Computed values

Compound & Space group & Case & Method & Remark & Result & expt. \\
\hline
Ti$_{2}$ZrMoHfN$_{5}$ & Cm, no. 8 & - & r²SCAN+SOC & doubtful: it includes the strain energy of another functional's geometry & mixing enthalpy with respect to C2/m Hf$_{2}$ZrTi$_{2}$N$_{5}$ and C2/m Mo$_{2}$ZrTi$_{2}$N$_{5}$ -9.277 meV/atom & - \\
In$_{3}$P$_{2}$As & P-3m1, no. 164 & Cd$_{In}$ center (next to 3 As and 3 P), 16.7% Cd doping & r²SCAN & - & unit cell dimension a 3.907 angstrom; c-axis lattice parameter 9.710 angstrom; mean distance between the dopant and its 6 nearest neighbours 2.803 angstrom; relative change in volume per atom -0.448 % & - \\
AgMgN & Pnma, no. 62 & (0 1 0) facet, d$_{slab}$ = 5.4 Å & vdW-DF-C09 & doubtful & E$_{vac}$ − E$_{F}$ 4.16 eV & - \\
CdIn4As4S & R3m & (11-20) surface, 6.5 Å film & r²SCAN+D3(BJ) & - & IP 5.25 eV & - \\
SnNa$_{4}$S$_{4}$ & P-42$_{1}$c, no. 114 & (0 0 1) facet, d$_{slab}$ = 6.9 Å & r²SCAN & - & electron affinity χ 3.57 eV & - \\
zinc-blende InSb & - & (1 1 0) facet, d$_{slab}$ = 11.6 Å & revTPSS & - & IP 4.55 eV & ionisation energy = 4.77 eV (single crystal, (110) face, photoelectric threshold) \\
BN & P-6m2 & Si substituting for N (site 2 of 2), 1 in 18 & PBEsol & - & net magnetic moment of the simulation cell (spin only) 1 Bohr magnetons; largest local spin magnetic moment μ$_{spin}$ 0.238 Bohr magnetons & - \\
Ag$_{7}$Li & Fm-3m, no. 225 & Ni$_{Ag}$ center (next to 12 Ag), substituted fraction x = 1/28 & MACE-MPA-0 (machine-learned potential) & - & ΔE$_{sub}$ 0.65 eV & - \\
YSc2In2N5 & C2/m & neutral N vacancy (next to 3 In, 1 Sc and 2 Y), 30-atom cell & PBEsol & - & calculated widest gap in the density of states around E$_{F}$ 0.797 eV; calculated energy separation between the highest filled and lowest empty states 0.000 eV & - \\
ordered Sn$_{0.5}$Ge$_{0.25}$Si$_{0.25}$O$_{2}$ & Pm, no. 6 & Al$_{Sn}$ center (site 2 of 2), 25% Al doping & PBE & doubtful & net magnetic moment of the simulation cell (spin only) 0.105 Bohr magnetons; largest local spin magnetic moment μ$_{spin}$ 0.028 Bohr magnetons & - \\
TaNb2Ge6 & C222 & - & r²SCAN+rVV10 & doubtful: it includes the strain energy of another functional's geometry & mixing enthalpy with respect to P6222 TaGe$_{2}$ and P6222 NbGe$_{2}$ -0.679 meV/atom & - \\
A-type Sc$_{2}$O$_{3}$ & - & (0001) facet, d$_{slab}$ = 11.1 Å & PBEsol & - & surface energy 0.62 J/m2 & - \\
ScGe$_{2}$SbSe$_{5}$ & P3m1, no. 156 & - & rev-vdW-DF2 & - & average volume per atom 24.1 Å^3/atom & - \\
Sr3P4 & Fdd2 & - & HSE06 & - & calculated direct gap E$_{g}$,dir 1.703 eV & - \\
ordered Sn$_{0.5}$Ge$_{0.5}$Bi$_{2}$Se$_{4}$ & Cm, no. 8 & nanosheet, number of layers: 1 & r²SCAN+D3(BJ) & - & cleavage energy 0.34 J/m2 & - \\
ordered Si$_{1.5}$Ge$_{1.5}$N$_{4}$ & C2, no. 5 & - & r²SCAN & - & mixing enthalpy with respect to I-43d Ge$_{3}$N$_{4}$ and I-43d Si$_{3}$N$_{4}$ 1.609 meV/atom & - \\
Mo$_{2}$WTa$_{2}$ & Fmmm, no. 69 & (0 1 0) facet, d$_{slab}$ = 9.1 Å & PBEsol & - & D(E) averaged from about 0.2 eV below to about 0.2 eV above E$_{F}$ 0.711 states/eV per atom & - \\
SnO2 & P3121 & (0001) surface, 10.4 Å film & PBE+D3(BJ) & doubtful: it includes the strain energy of another functional's geometry & surface energy 0.85 J/m2 & - \\
ordered In$_{0.25}$Ga$_{0.25}$Al$_{0.5}$N & P3m1, no. 156 & - & SevenNet-l3i5 (machine-learned potential) & - & average volume per atom 12.2 Å^3/atom & - \\
RuO2 & P42/mnm & (001) surface, 4.6 Å film & r²SCAN & - & surface energy 2.30 J/m2 & - \\
Hg$_{2}$GeO$_{4}$ & Fddd, no. 70 & nanosheet, 2-layer stack & LDA & - & IP 7.13 eV & - \\
NbYO$_{4}$ & P2/c, no. 13 & V$_{Y}^{0}$ center, supercell size: 24 atoms & PBEsol & - & net magnetic moment of the simulation cell (spin only) 3 Bohr magnetons; largest local spin magnetic moment μ$_{spin}$ 0.447 Bohr magnetons & - \\
cubic ZnS & - & (1 1 0) facet, d$_{slab}$ = 3.8 Å & RPBE & - & electron affinity χ 2.92 eV & electron affinity = 3.8 eV ((110) face, photoemission ionisation energy minus band gap) \\
Hf$_{2}$CO & R-3m, no. 166 & V$_{O}^{0}$ center, 28 atoms per supercell, pure elements as reference & PBE & doubtful: it includes the strain energy of another functional's geometry & defect formation energy 4.37 eV & - \\